| compound | symmetry | system | functional | remark | result | experiment |
|---|---|---|---|---|---|---|
| Ti<sub>4</sub>GeSi | P4/mcc | (1 0 1)-oriented surface, 5.8-Å-thick slab | N12 | doubtful: it includes the strain energy of another functional's geometry | surface energy σ 2.33 J m-2 | - |
| palmierite-type Sr<sub>3</sub>V<sub>2</sub>O<sub>8</sub> | - | - | GGA-PBEsol | - | modulus of rigidity (Hill average) 36.33 GPa; polycrystalline Young's modulus (Hill) 96.05 GPa; elastic tensor component C<sub>11</sub> 122.8 GPa; elastic tensor component C<sub>12</sub> 53.19 GPa; elastic tensor component C<sub>13</sub> 69.53 GPa; elastic tensor component C<sub>33</sub> 215.1 GPa | - |
| MgHgZnS<sub>3</sub> | P3m1 | substitutional In impurity at the Hg site (site 2 of 2), substitution level 1/8 | mBEEF | doubtful: the moment doesn't fit the electron count, so bands are partly filled on this k-mesh | total magnetic moment per cell 0.721 Bohr magnetons; highest spin magnetic moment among all atomic sites 0.056 Bohr magnetons | - |
| W<sub>4</sub>MoS<sub>6</sub>Te<sub>4</sub> | Cm | - | rVV10 | - | computed band gap E<sub>g</sub> 0.74 eV | - |
| parkerite-type Ni<sub>3</sub>Bi<sub>2</sub>Se<sub>2</sub> | - | neutral Se antisite on the Bi site (site 1 of 2), 28-atom supercell, elemental reference states | r²SCAN+rVV10 | - | E<sub>f</sub> 0.13 eV | - |
| LaCoIrGe<sub>2</sub> | I-4m2 | - | LDA | doubtful: it includes the strain energy of another functional's geometry | E<sub>form</sub> -0.71 eV atom⁻¹ | - |
| PdCuAl<sub>2</sub> | P4/mmm | neutral Pd vacancy, 32-atom simulation cell | r²SCAN | - | density of states within about 0.4 eV of the Fermi energy 0.208 states/eV per atom | - |
| AuAgIn<sub>4</sub> | P4/mmm | (1 0 1)-oriented surface, 7.6-Å-thick slab | PET-MAD-S 1.6 (machine-learned potential) | - | surface energy σ 0.63 J m-2 | - |
| NiCuAl<sub>4</sub> | P-3m1 | neutral Ni vacancy, 24-atom simulation cell | rVV10 | - | density of states within about 0.4 eV of the Fermi energy 0.390 states/eV per atom | - |
| α″-Fe<sub>8</sub>N | - | (1 0 1)-oriented surface, 4.1-Å-thick slab | r²SCAN | - | work function Φ 4.67 eV | - |
| HgZn<sub>4</sub>S<sub>3</sub>Te<sub>2</sub> | R3m | - | GGA-PBEsol | doubtful: the gap is so narrow that the bands may be crossed or inverted | computed minimum vertical band gap 0.020 eV | - |
| CdBiS2Cl | C2/m | - | MS-PBEl | doubtful: it includes the strain energy of another functional's geometry | E<sub>form</sub> -0.55 eV atom⁻¹ | - |
| Pt<sub>2</sub>Al | - | thin (100)-oriented layer, about 11 Å thick, with iridium in place of the outermost platinum | HISS | - | computed band gap E<sub>g</sub> 0.00 eV | - |
| Sc<sub>4</sub>InGaN<sub>2</sub> | P-6m2 | neutral N interstitial, 32-atom supercell, elemental reference states | PET-OMat-S (machine-learned potential) | - | E<sub>f</sub> -0.73 eV | - |
| Y<sub>3</sub>VPd<sub>12</sub> | P4/mmm | neutral Pd vacancy (site 5 of 5), 32-atom supercell, elemental reference states | MACE-MPA-0 (machine-learned potential) | - | E<sub>f</sub> 1.51 eV | - |
| alpha-V<sub>2</sub>O<sub>5</sub> | - | - | r²SCAN+rVV10 | doubtful: it relaxed to a cell whose proportions differ from the given one's by over 8% | computed band gap E<sub>g</sub> 2.04 eV | optical gap 2.31 eV (powder, diffuse reflectance) |